Volume: calculated and measured

C4N5S3 (P-1). Calculations give 13.56 Å³/atom with r2SCAN+rVV10, 13.52 Å³/atom with r2SCAN+D3(BJ), 13.68 Å³/atom with r2SCAN+D3(BJ)-ATM, 13.55 Å³/atom with rVV10 and 12 Å³/atom with LDA. In the lab it is 14.26 Å³/atom (293 K, diffraction) and 13.91 Å³/atom (293 K, diffraction).

ilmenite-type LiAsO3. Calculations give 10 Å³/atom with PBE, 9.49 Å³/atom with r2SCAN+U, 9.38 Å³/atom with r2SCANh, 9.33 Å³/atom with LDA and 9.35 Å³/atom with r2SCAN+rVV10. Experiment gives 9.48 Å³/atom (diffraction).

Ca2CdAs2 (Cmc21). Calculations give 25.48 Å³/atom with r2SCAN, 25.88 Å³/atom with PBE, 24.82 Å³/atom with HSEsol, 24.59 Å³/atom with PBEsol and 23.66 Å³/atom with LDA. In the lab it is 25.44 Å³/atom (296 K, diffraction).

Cd2P2O7 (P-1). Calculations give 12.59 Å³/atom with HSE06, 12.2 Å³/atom with r2SCAN and 11.9 Å³/atom with r2SCAN+rVV10. Experiment gives 12.12 Å³/atom (292 K, diffraction).